{"formula": "tetragonal BaTiO3", "sg": "P4mm", "case": "on the lattice of PbTiO3", "xc": "PBEsol", "calculated band gap [eV]": 1.9, "measured": "unstrained BaTiO3 (tetragonal, P4mm): band gap = 3.2 eV (approximate)"}
{"formula": "CdCl2-type NiO₂", "case": "started as C2/m", "xc": "PBE+D3(BJ)", "volume [Å³ per atom]": 10}
{"formula": "matlockite-type YOCl", "case": "+4.5% biaxial strain in the (110) plane, other dimensions held", "xc": "HSE06@PBE", "calculated smallest direct gap [eV]": 6.447}
{"formula": "GeZr₂O₆", "sg": "P3̄m1", "case": "on the lattice of HfZr2O6", "xc": "PBE", "mean distance to the nearest neighbour [Å]": 2.154, "mean distance from the Ge site to its 8 nearest neighbours [Å]": 2.150}
{"formula": "WO₂Cl", "sg": "P4/mmm", "xc": "AM05", "density of states within about 0.2 eV of the Fermi level [states/eV per atom]": 0.331, "mean Fermi velocity [10⁵ m/s]": 6.474}
{"formula": "Ga₃ScO₆", "sg": "Cm", "xc": "PBE", "mean distance from the Sc site to its 6 nearest neighbours [Å]": 2.120}
{"formula": "rutile SnO₂", "sg": "P4₂/mnm", "xc": "HSE06", "calculated band gap [eV]": 2.4, "measured": "band gap = 3.7 eV (rutile, 0 K)"}
{"formula": "spinel GeFe₂O₄", "case": "-1.6% uniaxial strain along [111]", "xc": "PBE", "magnetic moment [μB per atom]": 1.1}
{"formula": "Na₂O", "sg": "Fm3̄m", "case": "+2.4% uniaxial strain along [111]", "xc": "PET-OMat-S+D3(BJ) (machine-learned potential)", "energy relative to the unstrained cell [meV/atom]": 1.606, "uniaxial stress, positive in tension [GPa]": 1.560}
{"formula": "ordered CsPbCl₁.₅Br₁.₅", "sg": "P4̄m2", "xc": "HSE06", "calculated band gap [eV]": 2.7, "measured": "CsPbCl1.5Br1.5 (alloy, Pnma): band gap = 2.72 eV"}
{"formula": "LaScTa₂O₈", "sg": "P2", "case": "on the lattice of YScTa2O8", "xc": "PBEsol", "electron effective mass [electron masses]": 2.83}
{"formula": "GeSi2", "sg": "C2/m", "case": "+1.5% biaxial strain in the (001) plane", "xc": "PBEsol", "calculated smallest direct gap [eV]": 0.934}
{"formula": "TiSn₂S₃Se₃", "sg": "P3m1", "case": "-2.25% biaxial strain in the (0001) plane", "xc": "PBE+D3(BJ)", "energy relative to the unstrained cell [meV/atom]": 10.79, "mean in-plane stress, positive in tension [GPa]": -3.312}
{"formula": "FeCoNi", "sg": "I4mm", "xc": "PBE", "formation energy [eV per atom]": 0.0}
{"formula": "ordered Ga₀.₅Al₀.₅As₀.₅Sb₀.₅", "sg": "P3m1", "case": "+1% biaxial strain in the (0001) plane", "xc": "MACE-MPA-0+D3(BJ) (machine-learned potential)", "energy relative to the unstrained cell [meV/atom]": 2.090, "mean in-plane stress, positive in tension [GPa]": 1.290}
{"formula": "ordered Hf₀.₂₅Zr₀.₇₅O₂", "sg": "I4̄2m", "case": "+1.5% uniaxial strain along [001]", "xc": "PBE", "mean transverse strain [%]": -0.139}
{"formula": "CsSnClI₂", "sg": "P4/mmm", "xc": "PBEsol", "remark": "doubtful: the gap is so narrow that the bands may be crossed or inverted", "calculated smallest direct gap [eV]": 0.102}
{"formula": "zinc-blende CdS", "xc": "r²SCAN+rVV10", "formation energy [eV per atom]": -0.8, "measured": "formation enthalpy = -147.6 kJ/mol (powder, 298 K, oxide melt drop solution calorimetry)"}
{"formula": "SnCO₄", "sg": "I4̄", "xc": "PBE", "bulk modulus [GPa]": 39}
{"formula": "Nb2TiPdSi4", "sg": "Pm", "xc": "MS2", "density of states within about 0.2 eV of the Fermi level [states/eV per atom]": 0.402}
{"formula": "AlWMo", "sg": "Imm2", "case": "at 8 GPa", "xc": "PET-OMat-S (machine-learned potential)", "volume [Å³ per atom]": 15}
{"formula": "GeSi₃C", "sg": "Cm", "case": "+3% biaxial strain in the (001) plane", "xc": "GFN1-xTB (tight binding)", "density of states within about 0.2 eV of the Fermi level [states/eV per atom]": 0.047}
{"formula": "PbSnS₂", "sg": "R3m", "xc": "LDA", "electron effective mass [electron masses]": 0.39}
{"formula": "MoNbAg2Al4", "sg": "Pmm2", "xc": "PBEsol", "density of states within about 0.2 eV of the Fermi level [states/eV per atom]": 0.603}